compound  symmetry  system  functional  remark  result  measured
SnSSe  P6₃mc, no. 186  +1.6% biaxial strain in the (0001) plane, indexed on the ordered cell  rSCAN  -  theoretical largest spacing between adjacent energy levels near the Fermi level 0.676 eV; theoretical E_LUMO − E_HOMO 0.676 eV  SnSSe (alloy, P-3m1): band gap = 1.59 eV (nanostructure, diffuse reflectance)
MgZnO2  P3m1  -  PBE+D3  -  theoretical largest spacing between adjacent energy levels near the Fermi level 1.933 eV; theoretical E_LUMO − E_HOMO 1.933 eV  Mg0.5Zn0.5O (alloy): band gap = 4.5 eV (film)
orthorhombic KCNS  -  point defect P_N, substituted fraction x = 1/8  r2SCANh  -  theoretical largest spacing between adjacent energy levels near the Fermi level 3.679 eV; theoretical E_LUMO − E_HOMO 3.679 eV  -
glaserite-type K₃NaSe₂O₈  -  vanadium-on-Se substitution, substituted fraction x = 1/6  r2SCAN  -  theoretical largest spacing between adjacent energy levels near the Fermi level 4.441 eV; theoretical E_LUMO − E_HOMO 0.000 eV  -
LaLuF₆  P2/m, no. 10  point defect Hf_La, substituted fraction x = 1/4  r2SCAN  -  theoretical largest spacing between adjacent energy levels near the Fermi level 6.485 eV; theoretical E_LUMO − E_HOMO 0.500 eV  -
Ge₂Sc₂Te₅  P3̄m1, no. 164  -  optB86b-vdW  -  theoretical largest spacing between adjacent energy levels near the Fermi level 0.719 eV; theoretical E_LUMO − E_HOMO 0.719 eV  -
Pb₂SSe  R3̄m, no. 166  neutral point defect Se_Pb, 28 atoms/cell  r2SCAN  -  theoretical largest spacing between adjacent energy levels near the Fermi level 0.729 eV; theoretical E_LUMO − E_HOMO 0.729 eV  undoped PbS0.5Se0.5 (alloy, Fm-3m): band gap = 0.33 eV (300 K)
Cs2ReCl6  Fm-3m  Se substituting for Cl, 1 in 24  HSE06  doubtful  theoretical largest spacing between adjacent energy levels near the Fermi level 1.065 eV  -
As₂S₃  -  sheet  HSE06  -  theoretical largest spacing between adjacent energy levels near the Fermi level 2.822 eV; theoretical E_LUMO − E_HOMO 2.822 eV  -
AlSi₂TaO₈  I4̄m2, no. 119  neutral point defect Oᵢ, 24 atoms/cell  LAK  -  theoretical largest spacing between adjacent energy levels near the Fermi level 4.055 eV; theoretical E_LUMO − E_HOMO 4.055 eV  -
Hf₂ZrTiO₈  C222, no. 21  point defect S_O (next to 1 Hf, 1 Ti and 1 Zr), substituted fraction x = 1/32  PBEsol  -  theoretical largest spacing between adjacent energy levels near the Fermi level 2.297 eV; theoretical E_LUMO − E_HOMO 2.297 eV  -
SiC₃  R3m, no. 160  neutral point defect V_C (next to 3 C and 1 Si), biaxial ε∥ = -0.75% in (0001) ({111} in cubic indices), 28 atoms/cell  WC  doubtful: the moment doesn't fit the electron count, so bands are partly filled on this k-mesh  theoretical largest spacing between adjacent energy levels near the Fermi level 0.780 eV; theoretical E_LUMO − E_HOMO 0.000 eV  -
Sc₂TaNbO₈  P2, no. 3  -  MS2  -  theoretical largest spacing between adjacent energy levels near the Fermi level 3.998 eV; theoretical E_LUMO − E_HOMO 3.998 eV  -
LiF₂H  R3̄m, no. 166  neutral point defect V_H, (0001) biaxial strain ε = -2% (indexed on the ordered crystal's axes), 32 atoms per cell  r2SCAN+D3(BJ)  -  theoretical largest spacing between adjacent energy levels near the Fermi level 6.898 eV; theoretical E_LUMO − E_HOMO 1.940 eV  -
Sc₂GaAlO₆  R3, no. 146  neutral point defect V_Sc (site 2 of 2), 40 atoms/cell  PBE+rVV10L  -  theoretical largest spacing between adjacent energy levels near the Fermi level 4.307 eV; theoretical E_LUMO − E_HOMO 0.000 eV  -
LaGaO₃  Imma, no. 74  neutral point defect Ga_La, 30 atoms/cell  HSE06  -  theoretical largest spacing between adjacent energy levels near the Fermi level 4.220 eV; theoretical E_LUMO − E_HOMO 4.220 eV  undoped LaGaO3 (Pnma): band gap = 4.4 eV